DFT results

Within PET-OMat-S (machine-learned potential), cubic lanthanum platinum bismuthide (space group F-43m) (using the LuPtBi cell parameters) is found to have a bulk modulus of 146 GPa. Within MACE-MPA-0 (machine-learned potential), monoclinic ordered ZnSi0.5Ge0.5P2 (space group Pc) is found to have a bulk modulus of 81 GPa. Within PET-OMat-S (machine-learned potential), orthorhombic In2BiBr (space group Imm2) (remark: doubtful: it relaxed to a cell whose proportions differ from the given one's by over 8%) is found to have a bulk modulus of 30 GPa. cubic TiCo (space group Pm-3m) (using the TiOs cell parameters) was studied in PET-OMat-S (machine-learned potential), where its bulk modulus equals 124 GPa. As measured, unstrained TiCo (Pm-3m) has a bulk modulus of 154 GPa. cubic AlScO3 (space group Pm-3m) was studied in PET-OMat-S (machine-learned potential), where its bulk modulus equals 207 GPa. In experiments on AlScO3 (Pnma), the bulk modulus is 218 GPa (isothermal equation of state from diffraction to 5.2 GPa). α-aluminum was studied in revPBE, where its bulk modulus equals 77 GPa. Measurements on it find a bulk modulus of 70 GPa (approximate). Within GGA-PBEsol, tetragonal Ga2AlP2As (space group I-4m2) (using the In2AlP2As cell parameters) is found to have a bulk modulus of 38 GPa. antifluorite lithium telluride (space group Fm-3m) was studied in r²SCAN+D3(BJ), where its bulk modulus equals 28 GPa. rhombohedral Mg3Zn4O7 (space group R3m) (R3m ordering, 29% unlike pairs) was studied in rigid-ion Morse (force field), where its bulk modulus equals 138 GPa. Within PW91, NaCl-type yttrium bismuthide is found to have a bulk modulus of 55 GPa. orthorhombic ordered Ga0.75Al0.25As0.75Sb0.25 (space group Pmm2) was studied in GFN1-xTB (tight binding), where its bulk modulus equals 59 GPa. AuIn5S8 (space group F-43m) was studied in PET-MAD-S 1.6 (machine-learned potential), where its bulk modulus equals 73 GPa. GaVC2 (space group P3m1) was studied in PET-OMAD-S (machine-learned potential), where its bulk modulus equals 167 GPa. tetragonal ThAu2Al2 (space group P4/nmm) was studied in PET-OMat-S (machine-learned potential), where its bulk modulus equals 113 GPa. rhombohedral Li2NbAsO6 (space group R3) was studied in SevenNet-l3i5 (machine-learned potential), where its bulk modulus equals 80 GPa. Within LDA, hexagonal tin (space group P6_3/mmc) is found to have a bulk modulus of 46 GPa. When Sn (I41/amd) is measured, the bulk modulus is 53 GPa.